Calculated properties

hexagonal UHTe in P-6m2 by r²SCAN (remark: the magnetic order is undecided) => largest atomic magnetic moment 2.32 μ_B, magnetic polarization J 0.55 T, spin polarization ratio at the Fermi energy (absolute value) 95 %
NiTi2O5 in Cmcm by r²SCAN => largest atomic magnetic moment 1.61 μ_B, magnetic polarization J 0.00 T, FM stabilisation energy against the most favourable competing order -4 meV per magnetic atom
B20 manganese silicide in P213 by optB86b-vdW => largest atomic magnetic moment 0.96 μ_B, magnetic polarization J 0.49 T, spin polarization ratio at the Fermi energy (absolute value) 48 %, FM stabilisation energy against the most favourable competing order 24 meV per magnetic atom [experiment: ordered moment = 0.4 μB (B20, for Mn, approximate, helical ordered state), saturation magnetisation = 0.188 T (field-induced saturation, low temperature)]
cubic ScTi2W in Fm-3m by r²SCAN => largest atomic magnetic moment 0.84 μ_B, magnetic polarization J 0.00 T, spin polarization ratio at the Fermi energy (absolute value) 0.00 %, FM stabilisation energy against the most favourable competing order -20 meV per magnetic atom
cubic Co2VGe in Fm-3m by r²SCAN => largest atomic magnetic moment 1.20 μ_B, magnetic polarization J 0.75 T, spin polarization ratio at the Fermi energy (absolute value) 100 %, FM stabilisation energy against the most favourable competing order 95 meV per magnetic atom
tetragonal manganese disilicide in P4/mmm by r²SCAN => largest atomic magnetic moment 0.78 μ_B, magnetic polarization J 0.00 T, spin polarization ratio at the Fermi energy (absolute value) 0.00 %, FM stabilisation energy against the most favourable competing order -13 meV per magnetic atom
rhombohedral GdNi3 in R-3m by r²SCAN => largest atomic magnetic moment 7.14 μ_B, magnetic polarization J 1.34 T, spin polarization ratio at the Fermi energy (absolute value) 37 % [experiment: saturation moment per atom = 1.655 μB (polycrystal, 2 K, SQUID hysteresis loops)]
HoCo2Ge2 in I4/mmm by r²SCAN (remark: 4f moments left out) => largest atomic magnetic moment 0.90 μ_B, magnetic polarization J 0.00 T, spin polarization ratio at the Fermi energy (absolute value) 0.00 %, FM stabilisation energy against the most favourable competing order -27 meV per magnetic atom [experiment: saturation moment per atom = 1.78 μB (in a saturating field, along c, 1.85 K, SQUID magnetization isotherm up to 70 kOe)]